Computed values

When InAl2P2As (space group I-4m2) (+3% biaxial strain in the (001) plane) is calculated with PBE+D3(BJ), the theoretical band gap is 1.40 eV.
We ran DFT (LDA) on rock salt lithium chloride (space group Fm-3m) and found that its bulk modulus is 41 GPa. In the lab, it shows a bulk modulus of 29.8 GPa.
When Cu4ICl3 (space group P-43m) is calculated with DFT-PBEsol, the bulk modulus is 57 GPa.
We ran DFT (r2SCAN) on AlB2-type titanium diboride (space group P6/mmm) (-3% (0001) biaxial strain) and found that its resistivity times mean free path, ρλ (along c) is 23.13 10⁻¹⁶ Ω m², its energy relative to the unstrained cell is 35.57 meV/atom and its mean in-plane stress, positive in tension is -23.54 GPa.
When Li2AuGa (space group F-43m) is calculated with DFT-PBEsol, the bulk modulus is 70 GPa.
When Al2PAs (space group P-4m2) (+1% (001) biaxial strain) is calculated with DFT-PBEsol, the volume is 21.8 Å³ per atom.
When the Rh-Ni compound Rh3Ni (space group P-6m2) is calculated with DFT-PBEsol, the formation energy is 0.07 eV per atom.
When NbSiC2 (space group P3m1) is calculated with DFT-PBEsol, the formation energy is 0.14 eV per atom.
We ran DFT (LDA) on Ru4GeSi3 (space group R3) and found that its formation energy is -0.57 eV per atom.
We ran PBEsol+SOC on half-Heusler ScNiSb (space group F-43m) and found that its theoretical smallest direct gap is 1.261 eV.
We ran DFT-PBEsol on LaIrSi3 (space group I4mm) (-2% biaxial strain in the (001) plane) and found that its lattice constant a is 4.170 Å, its lattice constant c is 9.966 Å, its density is 7.961 g/cm³, its mean distance to the nearest neighbour is 2.506 Å, its shortest distance from Si to its first shell of neighbours is 2.363 Å and its longest distance from Si to its first shell of neighbours is 2.566 Å. Experiment gives unstrained LaIrSi3 (BaNiSn3-type tetragonal, I4mm) a = 4.278, c = 9.831 Å (300 K, powder neutron diffraction).
We ran LDA (VWN) on PtCu (space group P-6m2) (remark: doubtful) and found that its density of states within about 0.2 eV of the Fermi level is 0.422 states/eV per atom.
When MgGeN2 (space group P3m1) (+1.5% biaxial strain in the (0001) plane) is calculated with DFT-PBEsol, the bulk modulus is 125 GPa.
When Cd2STe (space group P-4m2) (+0.75% biaxial strain in the (001) plane) is calculated with DFT-PBEsol, the bulk modulus is 49 GPa.
When the Ag-Rh compound Ag3Rh (space group Pm-3m) is calculated with DFT-PBEsol, the bulk modulus is 150 GPa.
When AlBAs2 (space group P-4m2) is calculated with DFT-PBE, the volume is 18.6 Å³ per atom.